Simulation summary

compound	symmetry	system	functional	result	lab value
TlAg2VO4	I-42m, No. 121	-	r²SCAN	formation energy per atom -1.41 eV per atom	-
Mn7ThO12	Im-3	-	r²SCAN	ρ_calc 6.38 g/cc; signed distance to the hull of all other phases (positive above) 44 meV atom⁻¹; E_coh 5.48 eV per atom; density of states at the Fermi level 0.18 per eV per atom	-
CsYHgSe3	Cmcm	-	r²SCAN+rVV10	ρ_calc 5.91 g/cc; signed distance to the hull of all other phases (positive above) -12 meV atom⁻¹; E_coh 3.79 eV per atom	density 5.954 g/cm³ (orthorhombic, single crystal, 153 K, calculated from X-ray cell)
Cs2FeCl5	P4/mmm, No. 123	transition: Néel	r²SCAN+U+rVV10 fit to orders, mean field	MFA antiferromagnetic transition temperature T_N by energy-mapping analysis 380 K	-
CsNa2Pb2F7	I4/mmm, No. 139	-	r²SCAN	formation energy per atom -2.69 eV per atom	-
VCoNi	Imm2, No. 44	-	r²SCAN	ρ_calc 8.29 g/cc; signed distance to the hull of all other phases (positive above) 89 meV atom⁻¹; E_coh 4.76 eV per atom; density of states at the Fermi level 0.91 per eV per atom	-
K2MnO3	Cmcm, No. 63	-	r²SCAN+U	ρ_calc 3.31 g/cc	K2MnO3 (phase not stated): density 3.071 g/cm³ (298 K)
CrPd	Cmcm, No. 63	-	GGA-PBE	maximum local moment m_max 2.96 Bohr magnetons; saturation magnetisation μ_0M_s 0.00 T; magnitude of the spin polarisation P at the Fermi energy 0.0 %; energy by which FM order is favored over the best competing order -334.5 meV per magnetic atom	-
stannite copper manganese tin sulfide	-	-	r²SCAN	maximum local moment m_max 4.16 Bohr magnetons; saturation magnetisation μ_0M_s 0.00 T	ordered moment 4.28 μB (single crystal, for Mn, 2 K, single-crystal neutron diffraction), saturation moment per atom 0.5875 μB (in a saturating field, 1.4 K, vibrating-sample magnetometry)
DyAgS2	R-3m, No. 166	-	rev-vdW-DF2	volume per atom 21.0 Å3/atom	-
AgBi2O2I3	P4/nmm, No. 129	-	HSE	calculated electronic band gap 1.38 eV	-
B1 scandium arsenide	-	compare: elements	DFT-LDA	LDA equilibrium volume 19.18 Å3/atom; E_form calculated within the LDA -1.467 eV per atom	volume 20.39 Å³/atom (diffraction), formation enthalpy -268 kJ/mol (298 K)
ordered Cs0.2Rb0.8I	Pmma, No. 51	-	r²SCAN	ρ_calc 2.97 g/cc; signed distance to the hull of all other phases (positive above) 60 meV atom⁻¹; E_coh 2.67 eV per atom	-
Cs2Rb2KF5	P42/m	-	an optimally tuned hybrid with spin-orbit coupling	calculated electronic band gap 10.12 eV	-
SnO2	P2/m	-	HSE	calculated direct gap Eg^dir 1.45 eV; ρ_calc 6.93 g/cc; signed distance to the hull of all other phases (positive above) 219 meV atom⁻¹	SnO2 (P42/mnm): band gap 3.6 eV (n-type); SnO2 (tetragonal, P42/mnm): density 7 g/cm³
Sr2Th3Pa2O13	R-3m, No. 166	-	r²SCAN	ρ_calc 8.71 g/cc; signed distance to the hull of all other phases (positive above) 23 meV atom⁻¹; E_coh 7.46 eV per atom	-